Computed values

rhombohedral CrSiTe3 (R-3, no. 148) / rev-vdW-DF2 / volume per atom 27.4 A^3/atom
tetragonal Sc4CGa2 (I4/mmm, no. 139) / vdW-DF-cx / volume per atom 19.1 A^3/atom
orthorhombic AgPt6Zr (Cmmm, no. 65), chemically ordered, P4/mmm / DFT (PBEsol) / volume per atom 15.6 A^3/atom
tetragonal AgCuCo4 (P4/mmm, no. 123) / mBEEF / volume per atom 12.2 A^3/atom
Mg2FeH6 (Fm-3m) / PET-OMat-S (machine-learned potential) / volume per atom 7.3 A^3/atom [experimental value: volume 7.38 Å³/atom (diffraction)]
trigonal VWHfTe6 (P3m1, no. 156) / rev-vdW-DF2 / volume per atom 26.5 A^3/atom
orthorhombic Al10NiCo3Ti2 (Amm2, no. 38), uniaxial strain ε = -1.6% along [010] / MACE-MPA-0 (machine-learned potential) / volume per atom 13.7 A^3/atom
monoclinic C8H6Se2 (P21/c, no. 14), at a pressure of 3 GPa / r2SCAN+D3(BJ) / volume per atom 10.3 A^3/atom
orthorhombic In2Sr2Se5 (Ima2, no. 46) / SevenNet-0 (machine-learned potential) / volume per atom 30.7 A^3/atom
orthorhombic InTlKF7 (Immm, no. 71), Imm2 ordering, 100% unlike pairs / SevenNet-l3i5 (machine-learned potential) / volume per atom 16.6 A^3/atom
SrPbGe2O6 (Fm-3m), +1.5% uniaxial strain along [111] / HSE06 hybrid DFT / volume per atom 11.2 A^3/atom
hexagonal SnKAs (P63mc, no. 186), (10-10)-plane biaxial strain: +2% / DFT-LDA / volume per atom 30.3 A^3/atom [experimental value: unstrained SnKAs (P63mc): volume 31.13 Å³/atom (diffraction)]
cubic PbCo2Nb (Fm-3m, no. 225) / DFT (PBEsol) / volume per atom 14.7 A^3/atom
tetragonal ordered Sr0.5Ca0.5ZrO3 (P4/mmm, no. 123) / DFT (PBEsol) / volume per atom 14.0 A^3/atom
monoclinic W2O5 (C2/c, no. 15), (001)-plane biaxial strain: -3% / DFT (PBEsol) / volume per atom 11.4 A^3/atom
rhombohedral PtRe3S4Te4 (R3m, no. 160) / MACE-MPA-0 (machine-learned potential) / volume per atom 23.2 A^3/atom